Simulation summary

Crystal, Space group, System, Theory, Remark, Result, lab value
YScInN3, "P3m1, no. 156", -, PBE, -, mean electronic relative permittivity 9.202, -
wurtzite zinc(II) oxide, "P63mc, no. 186", -, PBE, doubtful, mean electronic relative permittivity 5.493; long-wavelength refractive index (mean over directions) 2.344, "electronic permittivity = 3.72 (2H), refractive index = 2.004 (zincite, at 589 nm)"
Ge5HfN8, "I-4, no. 82", -, PBEsol, -, mean electronic relative permittivity 6.197; long-wavelength refractive index (mean over directions) 2.490, -
barium hydride iodide (BaHI), "P4/nmm, no. 129", under +3.38% shear between [100] and [001], PBE, -, mean electronic relative permittivity 4.857; long-wavelength refractive index (mean over directions) 2.204, -
Ga3Al2As5, "I-4m2, no. 119", -, PBE, doubtful, mean electronic relative permittivity 12.87; long-wavelength refractive index (mean over directions) 3.588, "Al0.4Ga0.6As (alloy, F-43m): refractive index = 4.1 (at 457.9 nm)"
monoclinic NaOH, P21/m, -3% uniaxial strain along [100], PBE+D3(BJ), -, mean electronic relative permittivity 2.336; long-wavelength refractive index (mean over directions) 1.528, "unstrained NaOH (orthorhombic, Cmcm): refractive index = 1.472 (at 589 nm, greatest principal value)"
HfSiC2, "P3m1, no. 156", -, PBEsol, doubtful, mean electronic relative permittivity 11.71; long-wavelength refractive index (mean over directions) 3.421, -
spinel zirconium(IV) nitride, -, -, r2SCAN, doubtful, mean electronic relative permittivity 8.943; long-wavelength refractive index (mean over directions) 2.990, Zr3N4 (phase not stated): refractive index = 3.2
WMoTe4, "Cm, no. 8", -, PBE+D3(BJ), doubtful, mean electronic relative permittivity 17.47; long-wavelength refractive index (mean over directions) 4.180, -
YGaN2, P3m1, -, PBE, doubtful, mean electronic relative permittivity 7.263, -
β-silicon nitride, "P63/m, no. 176", -, r2SCAN, -, mean electronic relative permittivity 4.019, electronic permittivity = 4
TiSiO4, Cmmm, on the lattice of SnSiO4, LDA, doubtful, mean electronic relative permittivity 5.966; long-wavelength refractive index (mean over directions) 2.442, -
hafnium dioxide (HfO2), "P42/nmc, no. 137", biaxially strained by +3% in the (001) plane, LDA, -, mean electronic relative permittivity 5.082, unstrained HfO2 (phase not stated): electronic permittivity = 4 (refractive index squared)
K2PdC2, "P-3m1, no. 164", lattice parameters set to Rb2PdC2 values, PBEsol, doubtful, mean electronic relative permittivity 5.602; long-wavelength refractive index (mean over directions) 2.367, -
Sc3Al2N5, "Immm, no. 71", -, PBEsol, doubtful, mean electronic relative permittivity 8.805, -
wurtzite silicon carbide, -, -, PBE, -, mean electronic relative permittivity 7.019, "electronic permittivity = 6.51 (in the basal plane, long-wavelength limit of Cauchy fit to measured indices)"